portlandite (slaked lime) by HSEsol => atomic volume 10 Å³/atom [expt.: volume = 10.96 Å³/atom (diffraction)]
LuFeO3 orthoferrite by vdW-DF2 => lattice parameter along the a axis 5.692 angstrom, unit cell dimension b 7.780 angstrom, cell length c 5.311 angstrom [expt.: a = 5.215, b = 5.554, c = 7.564 Å (orthorhombic perovskite, Pbnm setting, powder XRD, on the paper's own axes)]
Gd5 Si3 in P63/mcm, No. 193 by revPBE+D3 => atomic volume 24 Å³/atom [expt.: volume = 25.19 Å³/atom (diffraction)]
fct iron platinum by vdW-DF-cx => lattice parameter along the a axis 2.723 angstrom, cell length c 3.634 angstrom [expt.: a = 2.719, c = 3.722 Å (ordered FePt, small tetragonal cell)]
rock-salt MgS in Fm-3m by HSEsol => maximum Gamma-point phonon wavenumber with the LO-TO correction 413 cm^-1, long-wavelength LO phonon frequency ωLO 413 cm^-1 [expt.: zone-centre LO phonon = 430 cm⁻¹ (NaCl type)]
NbF5 in C2/m by r²SCANh => lattice parameter along the a axis 9.596 angstrom, unit cell dimension b 14.428 angstrom, cell length c 5.027 angstrom, angle β between lattice vectors a and c 97.55 ° [expt.: a = 9.486, b = 14.297, c = 4.989 Å (single crystal, 100 K, single-crystal XRD, on the paper's own axes)]
FeB-type thorium monosilicide by r²SCAN+rVV10, corrected for spin-orbit coupling => ΔEf -0.7 eV per atom [expt.: formation enthalpy = -126 kJ/mol (298 K)]
B2 RuAl in Pm-3m by r²SCAN+D4 => atomic volume 13 Å³/atom [expt.: volume = 13.39 Å³/atom (diffraction)]
Hf5Sn3 in P63/mcm by rVV10 => lattice parameter along the a axis 8.479 angstrom, cell length c 5.750 angstrom [expt.: a = 8.391, c = 5.823 Å (diffraction)]
Ba3 Se7 Th1 in Imm2, No. 44 by rev-vdW-DF2 => calculated smallest direct band-gap energy Eg,dir 0.76 eV
Ba1 Mn2 P2 in I4/mmm, No. 139 by revPBE+D3 => modulus of elasticity in shear (isotropic) 53.6 GPa, polycrystalline elastic modulus E 135 GPa, polycrystalline Poisson's ratio ν 0.261, C11 150 GPa, C12 82.5 GPa, C13 65.6 GPa
marcasite-type iron diselenide in Pnnm, No. 58 by vdW-DF2 => ΔEf -0.2 eV per atom [expt.: formation enthalpy = -108.7 kJ/mol (powder, 298.15 K, assessed thermochemical data)]
Cs2 In2 O16 Te6 in P-1, No. 2 by HSE => atomic volume 19 Å³/atom [expt.: volume = 17.95 Å³/atom (298 K, diffraction)]
rock-salt potassium iodide by GGA-PBE => high-frequency dielectric constant ε∞ 2.80 [expt.: electronic permittivity = 2.69 (rock-salt, square of optical refractive index)]
AlB2-type magnesium diboride by B3LYP => compression modulus 148 GPa [expt.: bulk modulus = 142.5 GPa (ceramic, resonant ultrasound spectroscopy)]
spinel manganese thiochromite by PBE+U => lattice parameter along the a axis 10.272 angstrom [expt.: a = 10.129 Å (spinel)]